compound & symmetry & case & method & remark & result & observed \\
\hline
InAl3O6 & C2/c & - & PET-MAD, harmonic, on a structure that the potential relaxed and DFT didn't & - & frequency of the softest zone-centre optic mode with a machine-learning interatomic potential (negative when imaginary) 106 cm-1; ML-potential frequency of the top Gamma-point phonon excluding the LO shift 819 cm-1; lowest vibrational wavenumber among modes that double the unit cell (machine-learned force field, negative when imaginary) 80 cm-1; wavenumber of the largest imaginary mode from a machine-learned force field (written as negative, 0 if absent) 0 cm-1; phonon ω$_{max}$ (MLIP) 907 cm-1; mean phonon frequency ⟨ω⟩ (MLIP) 449 cm-1 & - \\
Fe$_{7}$Al (131) surface & C2/m & - & r²SCAN & - & work function 3.83 eV & - \\
ScNi$_{4}$P$_{2}$ (130) surface & Cmmm & no spin & r²SCAN & - & E$_{surf}$ 1.50 J m⁻² & - \\
Co$_{2}$Ni & P$\bar{3}$m1 & - & r²SCAN & - & highest magnetic moment on any atom 2.08 μ_B; magnetization 1.65 T; absolute spin polarisation at the Fermi level 54 %; energy gain of the FM state over the most stable alternative spin configuration 199 meV per magnetic atom & - \\
Zr$_{3}$PtB$_{3}$ & Cmmm & - & r²SCAN & - & total magnetic moment per atom 0.00 μ_B/atom & - \\
Zn$_{2}$NCl (011) surface & Pna2$_{1}$ & - & r²SCAN & - & E$_{surf}$ 0.73 J m⁻² & - \\
NaLaV$_{2}$O$_{5}$F & Pmma & - & r²SCAN & - & E$_{form}$ -3.01 eV/atom & - \\
VMnC & P4/mmm & - & r²SCAN & - & volumetric mass density 5.89 g/cc; ΔE vs. competing phases 124 meV per atom; cohesive energy of the solid 5.47 eV/atom; density of states at the Fermi level 0.63 per eV per atom & - \\
SnF$_{4}$ & I4/mmm & - & r2SCAN+rVV10 & - & volumetric mass density 5.11 g/cc; cohesive energy of the solid 4.08 eV/atom & density = 4.78 g/cm³ (tetragonal), cohesive energy = 3.69 eV per atom (heats of formation) \\
Ni$_{2}$InSb$_{3}$ & P$\bar{6}$m2 & - & r2SCAN+rVV10 & - & E$_{form}$ -0.01 eV/atom & - \\
Ti3WN6 & R-3 & - & r²SCAN & - & atomic volume 10.7 A^3/atom & - \\
calcium ferrite-type CaAl2O4 & Pnma & - & r²SCAN & - & atomic volume 9.4 A^3/atom & CaAl2O4 (P21/c): volume = 12.73 Å³/atom (diffraction) \\
Mn$_{2}$CrS$_{3}$ & C2/c & - & HSE06 & - & calculated band gap 1.54 eV & - \\
SnSe$_{7}$ & I4/mmm & - & r2SCAN+rVV10 & - & atomic volume 22.8 A^3/atom & - \\
RuIr$_{2}$O$_{7}$ & P4$_{2}$/mmc & - & r2SCAN+rVV10 & the magnetic order is undecided & total magnetic moment per atom 0.15 μ_B/atom & - \\
CaMgO2 & Pmmn & - & r²SCAN & - & compression modulus 136 GPa & - \\
Y$_{9}$C & P2$_{1}$/m & - & r²SCAN & the magnetic order is undecided & total magnetic moment per atom 0.30 μ_B/atom & - \\
MnCo$_{3}$Al$_{2}$ & P4/mmm & - & r²SCAN & - & E$_{form}$ -0.39 eV/atom & - \\
NaCdAs & Pnma & - & r²SCAN & - & atomic volume 22.6 A^3/atom & volume = 22.71 Å³/atom (diffraction) \\
SrPtSe$_{2}$ & Cmcm & - & r²SCAN & - & volumetric mass density 6.93 g/cc; ΔE vs. competing phases 158 meV per atom; cohesive energy of the solid 4.36 eV/atom & - \\
MoSi & P4/nmm & - & r²SCAN & - & volumetric mass density 7.40 g/cc; ΔE vs. competing phases 57 meV per atom; cohesive energy of the solid 5.52 eV/atom; density of states at the Fermi level 0.30 per eV per atom & - \\
Cr$_{3}$Sb & Pm$\bar{3}$n & - & r²SCAN & - & E$_{form}$ 0.15 eV/atom & - \\
monoclinic WO$_{2}$ & - & - & r2SCAN+U & - & shear modulus μ 105 GPa; Young's modulus E 275 GPa & - \\
Ga$_{2}$HfO$_{5}$ & P6$_{3}$/mmc & - & r²SCAN & - & total magnetic moment per atom 0.00 μ_B/atom & - \\